First-principles data

compound  symmetry  case  method  theoretical smallest direct gap [eV]  expt.
15R-ZnS  R3m  (11-20) surface, 3.8 Å film  DFT-LDA  2.950  bulk ZnS (zincblende, F-43m): band gap 3.8 eV (direct)
trigonal Cd₂SeTe (11-20)  P3m1  4.4 Å thick film  DFT (r2SCAN)  2.580  -
orthorhombic InAl₂P₂As (100)  Imm2  4.0 Å thick film  DFT (PBE)  2.053  -
monoclinic magnesium zinc oxide MgZn₃O₄  Cm  -  HSE06@PBE  3.127  MgZn3O4 (alloy, P63mc): band gap 3.83 eV (film, optical absorption)
Ga3P2As  I-4m2  -  DFT (PBE)  1.457  -
BiSbTe3  R-3m  sheet, 2 layers  DFT-LDA  0.450  -
NaLiAl2S4  P3m1  (11-20) surface, 7.7 Å film  DFT (PBE)  2.430  -
orthorhombic tungsten molybdenum selenide WMoSe₄  Pmmn  nanosheet, 4L  hybrid DFT (HSE06)  1.676  bulk WMoSe4 (alloy, P63/mmc): smallest direct gap 1.56 eV (optical absorption at room temperature)
zinc-blende HgSe  F-43m  (110) surface, 15.5 Å film  HSE06+D3(BJ)  0.685  bulk HgSe (F-43m): band gap 0.0 eV (zero-gap material)
wurtzite AlN (10-10)  P6₃mc  8.1 Å thick film  DFT (PBEsol)  2.659  bulk AlN (wurtzite, P63mc): band gap 6.0 eV (300 K)
orthorhombic hafnium zirconium oxide HfZr₃O₈ (001)  Immm  6.9 Å thick film  hybrid DFT (HSE06)  5.298  -
trigonal Zn₂NCl  P3m1  nanosheet, 1L  DFT-LDA  0.464  bulk Zn2NCl (Pna21): band gap 3.21 eV